Simulation summary

- kesterite ZnCu₂GeSe₄: r²SCAN volume per atom 21.8 Å3/atom [measured: ZnCu2GeSe4 (I-42m): volume 21.73 Å³/atom (diffraction)]
- monoclinic PaSr₂Cs₃S₆ in C2/m, monoclinic: r²SCAN+rVV10 averaged Cs self-IFC 33 N/m, averaged Sr self-IFC 85 N/m, averaged Pa self-IFC 259 N/m, averaged S self-IFC 84 N/m
- monoclinic Mg₃Se₂S in Cc, monoclinic, evaluated at temperature T = 300 K: r²SCAN+rVV10 κ_lat 12 W m⁻¹ K⁻¹, isotopically pure lattice thermal conductivity 13 W m⁻¹ K⁻¹, polycrystalline lattice thermal conductivity (100 nm grain size) 5.9 W m⁻¹ K⁻¹, lattice component of thermal diffusivity 8.1 mm²/s, heat capacity at constant volume (Cv) 1.51 MJ/(m³ K), specific-heat-weighted anharmonic phonon linewidth in percent of frequency 0.78
- orthorhombic AlCuTeS in I2₁2₁2₁, orthorhombic: HSE06 + spin-orbit coupling intrinsic σ/τ along the a axis at 900 K 0.00020 ×10¹⁸ per Ω m s, σbb/τ at zero doping and T = 900 K 0.00019 ×10¹⁸ per Ω m s, undoped conductivity σ along lattice vector c divided by scattering time τ at 900 K 0.00016 ×10¹⁸ per Ω m s
- monoclinic Bi₂Sr₂O₂Se₃ in C2/m, monoclinic, electrons as charge carriers: r²SCAN + spin-orbit coupling (remark: The undoped crystal's own electrons and holes change the coefficient by 10 μV/K or more up to 10¹⁸ per cm³ at 900 K, and the second set's often at heavier doping and lower temperature too. Those values hang on the gap, and on giving electrons and holes the same relaxation time. r2SCAN usually makes a gap too narrow. HSE06 gives these bands a gap of 1.25 eV) thermopower at 300 K for a doping level of 1e+18 cm⁻³ -558 μV K⁻¹, thermopower at 300 K for a doping level of 1e+19 cm⁻³ -360 μV K⁻¹, thermopower at 300 K for a doping level of 1e+20 cm⁻³ -169 μV K⁻¹, thermopower at 300 K for a doping level of 1e+21 cm⁻³ -28 μV K⁻¹
- monoclinic AlLiP₂S₆ in C2/c, monoclinic, evaluated at temperature T = 600 K: r²SCAN+rVV10 κ_lat 2.1 W m⁻¹ K⁻¹, isotopically pure lattice thermal conductivity 2.1 W m⁻¹ K⁻¹, polycrystalline lattice thermal conductivity (100 nm grain size) 1.8 W m⁻¹ K⁻¹, lattice component of thermal diffusivity 1.1 mm²/s, heat capacity at constant volume (Cv) 1.92 MJ/(m³ K), specific-heat-weighted anharmonic phonon linewidth in percent of frequency 7.0
- tetragonal V₂BiYO₈ in I-4m2, tetragonal, evaluated at temperature T = 300 K: r²SCAN median mean free path (MFP) of heat-conducting phonons 19 nm, median group velocity of heat-carrying phonons 2.5 km s⁻¹, median relaxation time of heat-carrying phonons 6.0 ps
- rhombohedral PtTe in R-3m, rhombohedral: PBEsol + spin-orbit coupling plasma energy ħω_p 5.9 eV, vF,rms 0.79 ×10⁶ m/s, N(EF) for both spins 0.47 per eV per atom, λe-ph 0.46, transport e-ph coupling strength (λtr) 0.43, λtr-weighted median phonon energy 9.1 meV
- tetragonal LiGaSe₂O₆ in I-42d, tetragonal: r²SCAN elastic modulus c11 125 GPa, elastic modulus c12 26.2 GPa, elastic modulus c13 19.5 GPa, elastic modulus c33 93.8 GPa, elastic modulus c44 21.8 GPa, elastic modulus c66 12.0 GPa
- tetragonal Al₂GeTe₄ in I-4, tetragonal: r²SCAN + spin-orbit coupling (remark: The undoped crystal's own electrons and holes change the coefficient by 10 μV/K or more up to 10¹⁸ per cm³ at 600 K and up to 10¹⁹ at 900 K, and the second set's often at heavier doping and lower temperature too. Those values hang on the gap, and on giving electrons and holes the same relaxation time. r2SCAN usually makes a gap too narrow. HSE06 gives these bands a gap of 0.88 eV) intrinsic σ/τ along the a axis at 300 K 3.5e-05 ×10¹⁸ per Ω m s, intrinsic σ/τ along the a axis at 600 K 0.038 ×10¹⁸ per Ω m s, intrinsic σ/τ along the a axis at 900 K 0.48 ×10¹⁸ per Ω m s, undoped conductivity σ along lattice vector c divided by scattering time τ at 300 K 4.9e-06 ×10¹⁸ per Ω m s, undoped conductivity σ along lattice vector c divided by scattering time τ at 600 K 0.0044 ×10¹⁸ per Ω m s, undoped conductivity σ along lattice vector c divided by scattering time τ at 900 K 0.050 ×10¹⁸ per Ω m s
- cubic BeZn₃Te₄ in P-43m, cubic, mobile holes (h⁺): HSE06 + spin-orbit coupling thermopower at 600 K for a doping level of 1e+18 cm⁻³ 552 μV K⁻¹, thermopower at 600 K for a doping level of 1e+19 cm⁻³ 355 μV K⁻¹, thermopower at 600 K for a doping level of 1e+20 cm⁻³ 172 μV K⁻¹, thermopower at 600 K for a doping level of 1e+21 cm⁻³ 57 μV K⁻¹
- monoclinic Zn₂MgSe₃ in Cc, monoclinic, mobile holes (h⁺): r²SCAN + spin-orbit coupling thermopower at 600 K for a doping level of 1e+18 cm⁻³ 635 μV K⁻¹, thermopower at 600 K for a doping level of 1e+19 cm⁻³ 438 μV K⁻¹, thermopower at 600 K for a doping level of 1e+20 cm⁻³ 248 μV K⁻¹, thermopower at 600 K for a doping level of 1e+21 cm⁻³ 102 μV K⁻¹
- monoclinic Sn₂TeSe₆ in C2/m, monoclinic: r²SCAN + spin-orbit coupling (remark: The undoped crystal's own electrons and holes change the coefficient by 10 μV/K or more up to 10¹⁹ per cm³ at 600 K and up to 10²⁰ at 900 K, and the second set's often at heavier doping and lower temperature too. Those values, of which some even have their sign reversed, hang on the gap, and on giving electrons and holes the same relaxation time. r2SCAN usually makes a gap too narrow. HSE06 gives these bands a gap of 0.58 eV) 300 K intrinsic carrier concentration 4.3e+16 cm^-3, 600 K intrinsic carrier concentration 3.1e+18 cm^-3, 900 K intrinsic carrier concentration 1.8e+19 cm^-3
- monoclinic TaLi₅O₅ in C2/c, monoclinic, mobile holes (h⁺): HSE06 + spin-orbit coupling thermopower at 300 K for a doping level of 1e+18 cm⁻³ 768 μV K⁻¹, thermopower at 300 K for a doping level of 1e+19 cm⁻³ 570 μV K⁻¹, thermopower at 300 K for a doping level of 1e+20 cm⁻³ 372 μV K⁻¹, thermopower at 300 K for a doping level of 1e+21 cm⁻³ 176 μV K⁻¹
- triclinic AgCN₄H₄ in P-1, triclinic: r²SCAN and r²SCAN+rVV10 maximum polar-mode LO frequency ωLO 3472 cm^-1
- monoclinic Zn₂Ge₂As₃P in C2, monoclinic, mobile holes (h⁺): HSE06 + spin-orbit coupling maximum power factor per unit relaxation time (PF/τ) for Seebeck magnitudes ≥ 100 μV/K at 300 K 7.2 ×10¹⁰ W/(m K² s), maximum power factor per unit relaxation time (PF/τ) for Seebeck magnitudes ≥ 100 μV/K at 600 K 29 ×10¹⁰ W/(m K² s)
- orthorhombic AlCoFe₂ in Immm, orthorhombic: GGA-PBEsol current-weighted electron mean free path at 300 K 11 nm, spin polarisation of the current towards the majority spin 57 %
- orthorhombic ordered Mg₀.₅Zn₀.₅O in Pna2₁, orthorhombic, electrons as charge carriers: HSE06 + spin-orbit coupling thermopower at 900 K for a doping level of 1e+18 cm⁻³ -493 μV K⁻¹, thermopower at 900 K for a doping level of 1e+19 cm⁻³ -298 μV K⁻¹, thermopower at 900 K for a doping level of 1e+20 cm⁻³ -125 μV K⁻¹
- orthorhombic TiOCl in Pmmn, orthorhombic: HSE optical permittivity ε_opt 3.75, optical refractive index 1.94, birefringence Δn 0.178, below-gap reflectance 0.102, high-frequency polarizability α∞ 5.86 Å³ per formula unit
- hexagonal Na₂Se₂ in P6₃/mmc, hexagonal: r²SCAN+rVV10 and r²SCAN electron Fröhlich coupling constant 1.02, stabilisation energy of the electron polaron 24 meV, electron polaron mass 0.39 m0, Fröhlich electron-phonon coupling parameter for holes 2.33, stabilisation energy of the hole polaron 57 meV, mean LO phonon frequency ωLO 23 meV
- Ba4BiSbO in I4mm, at 300 K: r²SCAN+rVV10 frequency below which phonons contribute 50% of κL 34 cm^-1, frequency below which phonons contribute 90% of κL 99 cm^-1
- tetragonal CuAg₂AsSe₄ in I-4, tetragonal: r²SCAN + spin-orbit coupling (remark: The undoped crystal's own electrons and holes change the coefficient by 10 μV/K or more up to 10¹⁹ per cm³ at 300 K, up to 10²⁰ at 600 K and up to 10²⁰ at 900 K, and the second set's often at heavier doping and lower temperature too. Those values, of which some even have their sign reversed, hang on the gap, and on giving electrons and holes the same relaxation time. r2SCAN can close a real gap. HSE06 gives these bands a gap of 0.41 eV) 300 K intrinsic carrier concentration 3e+18 cm^-3, 600 K intrinsic carrier concentration 2.3e+19 cm^-3, 900 K intrinsic carrier concentration 7.4e+19 cm^-3
- I-Cu2WS4 in I-42m: r²SCAN and r²SCAN+rVV10 static dielectric constant κ 6.7
- orthorhombic TiNiZnO₄ in Imma, orthorhombic: r²SCAN+U and HSE06 maximum polar-mode LO frequency ωLO 756 cm^-1
- NdCoSi3 in I4mm: r²SCAN (remark: without LO-TO splitting) top zone-centre optical mode 377 cm^-1
- rhombohedral ULa₆O₁₂ in R-3, rhombohedral: r²SCAN u_rms,∥c(La, 298 K) 0.070 angstrom, rms displacement of La perpendicular to c at 298 K 0.070 angstrom, u_rms,∥c(U, 298 K) 0.059 angstrom, rms displacement of U perpendicular to c at 298 K 0.058 angstrom, u_rms,∥c(O, 298 K) 0.088 angstrom, rms displacement of O perpendicular to c at 298 K 0.090 angstrom
- rhombohedral TaCrMn₂O₆ in R3, rhombohedral, evaluated at temperature T = 600 K: r²SCAN+U frequency ω at which the normalized cumulative κL of 100 nm grains reaches 50% 69 cm^-1, frequency ω at which the normalized cumulative κL of 100 nm grains reaches 90% 239 cm^-1
- orthorhombic GaScMgO₄ in Imma, orthorhombic, evaluated at temperature T = 300 K: r²SCAN single-grain lattice thermal conductivity κl (a axis, 100 nm grain) 12 W m⁻¹ K⁻¹, grain-interior phonon thermal conductivity parallel to b at 100 nm grain size 13 W m⁻¹ K⁻¹, c-axis lattice thermal conductivity of a single 100 nm grain 11 W m⁻¹ K⁻¹
- orthorhombic TbAsSe in Pnma, orthorhombic: r²SCAN rms vibrational amplitude of terbium along a single axis at T = 298 K 0.076 angstrom, rms vibrational amplitude of arsenic along a single axis at T = 298 K 0.084 angstrom, rms vibrational amplitude of selenium along a single axis at T = 298 K 0.076 angstrom
- monoclinic NbFeO₄ in C2/m, monoclinic: r²SCAN+U rms vibrational amplitude of iron along a single axis at T = 0 K 0.039 angstrom, rms vibrational amplitude of niobium along a single axis at T = 0 K 0.031 angstrom, rms vibrational amplitude of oxygen along a single axis at T = 0 K 0.058 angstrom
- SrCo2O4 in P21/m, at 600 K: r²SCAN+U frequency below which phonons contribute 50% of κL 105 cm^-1, frequency below which phonons contribute 90% of κL 318 cm^-1
- orthorhombic MgCaO₂ in Pnma, orthorhombic, mobile holes (h⁺): r²SCAN + spin-orbit coupling thermopower at 300 K for a doping level of 1e+18 cm⁻³ 675 μV K⁻¹, thermopower at 300 K for a doping level of 1e+19 cm⁻³ 477 μV K⁻¹, thermopower at 300 K for a doping level of 1e+20 cm⁻³ 283 μV K⁻¹, thermopower at 300 K for a doping level of 1e+21 cm⁻³ 112 μV K⁻¹